Computed values

Cs₂PbHgBr₆ [P4/mmm]; PET-OMat-S (machine-learned potential); formation energy: -1.3 eV/atom
FeNiSbBr [P3m1]; DFT (PBEsol); formation energy: 0.1 eV/atom
TiSi₂O₆ [C2]; WC (remark: doubtful: it includes the strain energy of another functional's geometry); formation energy: -2.8 eV/atom
InSb3S6 [R3m]; PBE+D3(BJ); formation energy: -0.4 eV/atom
ZrGe3O8 [P2/c], P2/c order with 50% unlike pairs; DFT (PBEsol); formation energy: -2.1 eV/atom
YbNb₂O₆ [P4/mmm]; MACE-MPA-0 (machine-learned potential); formation energy: -2.9 eV/atom
NaCdHBr₂ [Pmmm]; PBEsol+D3(BJ); formation energy: -1.0 eV/atom
La₅Sb₃ [P6₃/mcm]; r2SCAN meta-GGA; formation energy: -1.2 eV/atom [measured: formation enthalpy = -1.106 eV/atom (300 K, direct-reaction isoperibol calorimetry)]
Ca₄ZrMn₃O₁₂ [Amm2]; PBE+U; formation energy: -2.7 eV/atom
Ba2LaNbO6 [C2/m]; DFT (PBE); formation energy: -3.0 eV/atom
Sc₂GaIn₃N₆ [Cm]; DFT (PBEsol); formation energy: -0.6 eV/atom
InGa3Te4 [P3m1]; r2SCAN+D3(BJ) (remark: doubtful: it includes the strain energy of another functional's geometry); formation energy: -0.4 eV/atom
InGaAl2O6 [R3]; DFT (PBE) (remark: doubtful: it includes the strain energy of another functional's geometry); formation energy: -2.3 eV/atom
tetragonal LaC2 [I4/mmm]; vdW-DF-cx (remark: doubtful: it includes the strain energy of another functional's geometry); formation energy: -0.1 eV/atom [measured: formation enthalpy = -17 kcal/mol, or -0.246 eV/atom (298 K)]
Ga₃PAs₂ [P3m1]; MS2; formation energy: -0.4 eV/atom
Sc₃Al₂InN₆ [P1], P1 order; LAK (remark: doubtful: it includes the strain energy of another functional's geometry); formation energy: -1.4 eV/atom
Al2Ta3C5 [C2/m]; DFT (PBE); formation energy: -0.3 eV/atom
stannous telluride (SnTe) [R3̄m]; DFT (PBE) (remark: doubtful: it includes the strain energy of another functional's geometry); formation energy: -0.3 eV/atom [measured: SnTe (Fm-3m): formation enthalpy = -0.314 eV per atom (give or take 0.043, at 298 K, by mass spectrometry of the vapour)]
Nb₃P [I4̄2m]; r2SCAN meta-GGA; formation energy: -0.7 eV/atom
MoReS₂Se₂ [P6̄m2]; rSCAN (remark: doubtful: it includes the strain energy of another functional's geometry); formation energy: -0.6 eV/atom
BePbF₄ [Pnma]; SevenNet-l3i5 (machine-learned potential) (remark: doubtful: it includes the strain energy of another functional's geometry); formation energy: -2.9 eV/atom
HfZr₂GeO₈ [Pmm2]; DFT (PBEsol); formation energy: -3.0 eV/atom
HfCo₄Al₈ [I4/mmm]; SevenNet-0 (machine-learned potential); formation energy: -0.6 eV/atom
GaB2Al3N6 [P31m]; PET-OMat-S (machine-learned potential); formation energy: -1.0 eV/atom
TaTiSiGe [Pm]; DFT (PBE) (remark: doubtful: it includes the strain energy of another functional's geometry); formation energy: -0.4 eV/atom
wurtzite zinc monoselenide [P6₃mc]; r2SCAN+D3(BJ) (remark: doubtful: it includes the strain energy of another functional's geometry); formation energy: -0.8 eV/atom [measured: ZnSe (F-43m): formation enthalpy = -0.845 eV/atom (298 K)]
Y₂HfTiO₇ [C2/m], C2/m order with 100% unlike pairs; MACE-MPA-0 (machine-learned potential); formation energy: -3.6 eV/atom
Zr₄CdSnC₂ [P6̄m2]; TPSS (remark: doubtful: it includes the strain energy of another functional's geometry); formation energy: -0.8 eV/atom
NbMo₂ [P3̄m1]; DFT (PBEsol); formation energy: 0.3 eV/atom
tritin tetranitride (Sn₃N₄) [P6₃]; PET-OMAD-S (machine-learned potential); formation energy: 0.2 eV/atom
SnSiGe₂ [P4̄m2]; DFT (PBEsol) (remark: doubtful: it includes the strain energy of another functional's geometry); formation energy: 0.1 eV/atom
TiSi₂C₃ [P3m1]; r2SCAN meta-GGA (remark: doubtful: it includes the strain energy of another functional's geometry); formation energy: 0.3 eV/atom